Cu2CdB2O6 (P21/c): theory against experiment

### Volume
| source | value | notes |
|---|---|---|
| r²SCAN+U | 10.99 Å³/atom | calculated |
| r2SCAN | 11.04 Å³/atom | calculated |
| lab | 10.79 Å³/atom | diffraction |

### Néel temperature
| source | value | notes |
|---|---|---|
| r²SCAN+U | 12 K | calculated |
| lab | 9.8 K | - |